compound, symmetry, case, functional, remark, result, measured
wurtzite-stannite Cu2MnGeS4, -, [001]–[100] shear strain: +4.5%, TASK, -, computed band gap 1.0 eV, unstrained Cu2MnGeS4 (Pmn21): band gap = 1.9 eV
Cd4ZnSeS4, #8, -1.2% [010] uniaxial strain, BLYP, -, computed band gap 0.8 eV, -
MgCd2HgSe4 (magnesium cadmium mercury selenide), #8, -, HSE06@PBE, -, computed band gap 1.4 eV, -
AgFeMnO4 (silver iron manganese oxide), #74, -, r²SCAN, not the ground state, density of states within about 0.4 eV of the Fermi level 0.215 states/eV per atom; spin polarisation near the Fermi level -8.66 %; largest spin moment on one atom 4.108 μB, -
SnCO4, #166, -, GGA-PBEsol, -, volume 18 Å³ per atom, -
ZrCo3Si4 (zirconium cobalt silicide), #25, -, PET-OMat-S (machine-learned potential), -, lowest optical phonon at the zone centre (negative if imaginary) -35.82 cm⁻¹, -
orthorhombic SiSe2, #72, ε_biax = +1% in the (100) plane, LDA, -, volume 27 Å³ per atom, unstrained SiSe2 (Ibam): volume = 28.28 Å³/atom (diffraction)
Zr4AlN3 (zirconium aluminum nitride), #194, -, PET-OMat-S (machine-learned potential), -, lowest optical phonon at the zone centre (negative if imaginary) 46.74 cm⁻¹, -
BaSrTa2O6 (barium strontium tantalum oxide), #38, -, GGA-PBEsol, -, density of states within about 0.2 eV of the Fermi level 0.245 states/eV per atom, -
KNbO3, Amm2, -1% biaxial strain in the (100) plane, GGA-PBEsol, -, volume 13 Å³ per atom, unstrained KNbO3 (Amm2): volume = 12.94 Å³/atom (diffraction)
FeOCl, P2/c, -0.5% uniaxial strain along [100], HSE03, doubtful: it includes the strain energy of another functional's geometry, energy relative to the unstrained cell -1.665 meV/atom, -
diamond cubic Si, Fd-3m, -, Tersoff (force field), -, volume 20 Å³ per atom, "volume = 20.02 Å³/atom (300 K, diffraction)"